In$_{2}$PAs (R-3m) by r²SCAN → DOS near E$_{F}$ (about ±0.2 eV) 0.530 states/eV per atom, Fermi-surface average of v$_{F}$ 6.540 10⁵ m/s
GeSi5C6 (P3m1), -3% biaxial strain in the (0001) plane by PBE → calculated energy gap 1.50 eV
InGa$_{4}$AsSb$_{4}$ (R3m) by PBE → formation energy per atom -0.15 eV per atom
NiAs-type vanadium phosphide by MS2 → DOS near E$_{F}$ (about ±0.2 eV) 0.600 states/eV per atom, Fermi-surface average of v$_{F}$ 2.477 10⁵ m/s
SiO2 (C2/c), -0.75% uniaxial strain along [100] by PBEsol → electron effective mass m* 0.55 m_0; vs measured: SiO2 (amorphous): electron mass = 0.5 m_e (film, tunnelling effective mass, thermally grown thin oxide, Fowler-Nordheim tunnelling)
Sc$_{4}$InN$_{5}$ (C2/m) by PET-MAD-S 1.6 (machine-learned potential) → min. optical phonon freq. at Γ (imag. as negative) 140.9 cm-1
Ga$_{2}$GeSiO$_{7}$ (Cm) by PW91 (remark: doubtful: it includes the strain energy of another functional's geometry) → formation energy per atom -1.96 eV per atom
FeNi$_{2}$ (Cmmm) by LAK (remark: doubtful: it includes the strain energy of another functional's geometry) → energy relative to the ordered I4/mmm structure -48.17 meV atom⁻¹
CaMoO$_{3}$ (Cmcm), under biaxial strain of -4.5% in the (001) plane, other dimensions fixed by PBEsol → DOS near E$_{F}$ (about ±0.2 eV) 0.379 states/eV per atom, mean biaxial stress (tension positive) -22.61 GPa
MgSiNSb (P3m1), -1% [0001] uniaxial strain by PBEsol → lattice parameter a 3.758 Å, lattice parameter c 6.348 Å, crystal density 4.024 g cm⁻³, mean nearest-neighbour distance 2.039 Å, min. N–1NN distance 1.707 Å, longest center-to-vertex distance in the N coordination polyhedron 1.707 Å
Pb$_{3}$ZrTi$_{2}$O$_{9}$ (Cmm2) by HSE06 → calculated energy gap 3.34 eV
Be$_{2}$TaVC$_{2}$ (P-6m2), (10-10) biaxial strain, ε = -0.75% by PBEsol → lattice parameter c 6.215 Å, crystal density 8.952 g cm⁻³, mean nearest-neighbour distance 1.956 Å, min. V–1NN distance 2.275 Å, longest center-to-vertex distance in the V coordination polyhedron 2.371 Å, lattice strain Δd/d$_{0}$ of the (10-10) planes 0.497 %
HfVN2 (P-6m2), +1.2% biaxial strain in the (0001) plane by r²SCAN → volume per atom 10.3 A^3/atom
PbZnSe2 (P3m1) by rVV10 → formation energy per atom -0.46 eV per atom
Ta2WCN2 (Pm, #6) by r²SCAN → volume per atom 11.4 A^3/atom
Ta$_{2}$Si$_{3}$C$_{5}$ (I-4m2), (001) biaxial strain, ε = +0.8% by PBEsol → lattice strain Δd/d$_{0}$ of the (001) planes -0.775 %
Fe3Sn (Fm-3m) by PBEsol → net spin moment 1.53 μB/atom; vs measured: Fe3Sn (P63/mmc): net moment = 1.7 μB/atom (at 2 K, by SQUID magnetometry, on a single crystal)
MgPb$_{2}$Zn$_{3}$S$_{6}$ (P4/mmm) by PBE (remark: doubtful) → DOS near E$_{F}$ (about ±0.4 eV) 0.189 states/eV per atom
Hf$_{3}$TiAl$_{2}$C$_{2}$ (P-3m1), P-3m1 configuration, 17% heteroatomic pairs by r²SCAN → volume per atom 15.9 A^3/atom
SnSi9 (R3m) by WC → formation energy per atom 0.07 eV per atom
Ga$_{2}$TeSe (Cm) by optB88-vdW → volume per atom 28.8 A^3/atom
wurtzite gallium nitride (P6$_{3}$mc) by PBEsol → C$_{33}$ 381.8 GPa, C$_{44}$ 91.53 GPa, Poisson's ratio ν$_{H}$ in the Hill approximation 0.261, estimated Vickers hardness (empirical correlation) 16.19 GPa, polycrystalline longitudinal sound velocity 7.366 km s⁻¹, S-wave velocity of the polycrystalline material 4.188 km s⁻¹; vs measured: C33 = 398 GPa (single crystal, 300 K), C44 = 105 GPa (298 K), Poisson's ratio = 0.18 (single crystal, 298 K), Knoop hardness = 10.8 GPa (wurtzite, 300 K), longitudinal speed of sound = 7.799 km/s (single crystal, average of measured single-crystal elastic constants), transverse speed of sound = 4.44 km/s (from the single-crystal elastic constants)
wurtzite CdS (P63mc), +1.2% uniaxial strain along [0001] by PBEsol → elastic strain energy 0.729 meV atom⁻¹, applied uniaxial stress (σ > 0 for tension) 0.803 GPa
Rb2HfF6 (P-3m1) by r²SCAN → calculated energy gap 7.94 eV